Computed values

formula; space group; system; theory; remark; result; experiment
Cd3CoNiO6; No. 167; -; PBE+U; -; largest on-site spin moment 1.440 μB; -
rock-salt ScN; No. 225; uniaxial [110] strain of -3.6%; RPBE; -; volume 11.5 Å^3/atom; unstrained ScN (Fm-3m): volume = 10.94 Å³/atom (diffraction)
PtNiSn2; No. 164; -; PBE; -; "density of electronic states g(E) within roughly 0.2 eV on either side of the Fermi level 0.457 states/eV per atom; average band velocity magnitude at EF 7.962 10⁵ m/s"; -
Rb5Cl4I; No. 123; -; r²SCANh; -; computed band gap 5.03 eV; -
HfSi3C4; No. 156; -; PET-OMAD-S (machine-learned potential); -; volume 11.6 Å^3/atom; -
Te-I; -; -; PBE+D3(BJ); -; bulk modulus K 36 GPa; bulk modulus = 19.4 GPa (trigonal chain structure, high-pressure x-ray diffraction)
YGaN2; No. 156; -; PBEsol; doubtful; "average electronic part of the relative permittivity 7.362; directionally averaged long-wavelength refractive index 2.713"; -
MgZnBr4; No. 10; -; HSE06@PBE; -; computed Eg^dir 4.447 eV; -
YTaO4; No. 4; -; HSE06@PBE; -; computed Eg^dir 5.224 eV; YTaO4 (C2/c): band gap = 5.0 eV (transmittance)
CrFeB2; I41md; -1% uniaxial strain along [110]; PBE; -; "density of electronic states g(E) within roughly 0.2 eV on either side of the Fermi level 0.542 states/eV per atom; spin polarization near the Fermi level -16.26 %; largest on-site spin moment 1.545 μB; E_strained − E_unstrained 1.388 meV/atom; stress along the uniaxial loading direction (positive for tension) -5.327 GPa"; -
FeCo3; Cmmm; +0.75% uniaxial strain along [001]; PBE; -; "density of electronic states g(E) within roughly 0.2 eV on either side of the Fermi level 0.994 states/eV per atom; average band velocity magnitude at EF 3.098 10⁵ m/s; spin polarization near the Fermi level -67.01 %; largest on-site spin moment 2.498 μB"; -
PbI2; -; sheet; PBE; -; EA 3.95 eV; -
TaNb5P6; Cm; -; LDA; -; volume 15.4 Å^3/atom; -
Mg3GeO4; No. 8; -; r²SCAN+rVV10; -; "density 4.121 g/cm3; average nearest-neighbor distance ⟨dNN⟩ 1.992 Å; length of lattice vector a 4.255 Å; b-axis lattice constant 4.178 Å; unit-cell edge length c 9.687 Å; conventional unit cell angle β 101.3 degrees"; -
zinc-blende AlAs; F-43m; -3% biaxial strain in the (001) plane; LAK; without LO-TO splitting; highest phonon wavenumber at q = 0 (without LO–TO splitting) 380 cm^-1; unstrained AlAs (zinc blende, F-43m): highest zone-centre phonon = 363 cm⁻¹ (Raman)
Rb2BaZnF6; P4/mmm; -; PBE; -; volume 21.4 Å^3/atom; -
Mg4SnSiO8; No. 156; -; revTPSS; -; volume 11.4 Å^3/atom; -
K5LiSe3; No. 189; -; r2SCAN; doubtful; mh* (harmonic average over directions) 2.481 mₑ; -
SrTiO3; No. 99; -; rigid-ion Morse (force field); doubtful; lowest optical-branch frequency at the BZ center (negative for an imaginary mode) 169.2 cm^-1; -
Ba2ZrSnO6; No. 123; -; PBE0@PBE; -; computed band gap 4.24 eV; BaZr0.5Sn0.5O3 (alloy, Pm-3m): band gap = 4.2 eV (UV-vis diffuse reflectance at room temperature)
YAlO3; No. 155; -; PBEsol; -; formation energy per atom -3.22 eV per atom; YAlO3 (perovskite, Pnma): formation enthalpy = -1813.4 kJ/mol, or -3.7589 eV/atom (298 K)
AlB7N8; No. 8; +1% biaxial strain parallel to (001); PBE; -; volume 6.6 Å^3/atom; -
Ag4Te3; No. 166; -; PBEsol; -; volume 23.5 Å^3/atom; -
Re3B; Cmcm; at 10 GPa; PBEsol; -; density of electronic states g(E) within roughly 0.2 eV on either side of the Fermi level 0.532 states/eV per atom; -
Pb2CGe; No. 160; -; PBE+D3; -; volume 25.7 Å^3/atom; -
YSc2AlN4; No. 67; -; PET-OMAD-S (machine-learned potential); -; "polycrystalline shear modulus in the Voigt-Reuss-Hill approximation 143.4 GPa; VRH-averaged elastic modulus E 345.0 GPa; largest normal-mode wavenumber at the simulation cell's Brillouin-zone center 715.0 cm^-1; ΔE relative to the I4/mmm configuration 26.25 meV/atom; ν_VRH 0.203; polycrystalline longitudinal sound velocity 8.990 km/s"; -
karrooite (MgTi2O5); Cmcm; -2% biaxial strain in the (001) plane; PBE; -; "length of lattice vector a 3.678 Å; b-axis lattice constant 9.619 Å; unit-cell edge length c 10.30 Å; density 3.647 g/cm3; average nearest-neighbor distance ⟨dNN⟩ 1.878 Å; shortest Mg–neighbor distance in the first coordination shell 2.003 Å"; "MgTi2O5 (Cmcm): a = 3.739, b = 9.719, c = 10.016 Å (powder XRD, on the paper's own axes); unstrained MgTi2O5 (Cmcm): density = 3.66 g/cm³"
HgPbSTe; No. 156; -; LDA; -; density of electronic states g(E) within roughly 0.2 eV on either side of the Fermi level 0.040 states/eV per atom; -
Ta6AsP5; P-62m; -; PBEsol; -; volume 15.7 Å^3/atom; -
TaVC2; P3m1; on the lattice of TaSiC2; PBE; -; computed band gap 0.00 eV; -
CoNi2Si6; No. 71; -1.5% biaxial strain parallel to (001); PBEsol; -; "longest Si–neighbour distance in the first coordination sphere 2.325 Å; strain perpendicular to the (001) plane 1.172 %"; -
GaAlNSb; No. 156; -; PBEsol; -; density of electronic states g(E) within roughly 0.2 eV on either side of the Fermi level 0.273 states/eV per atom; -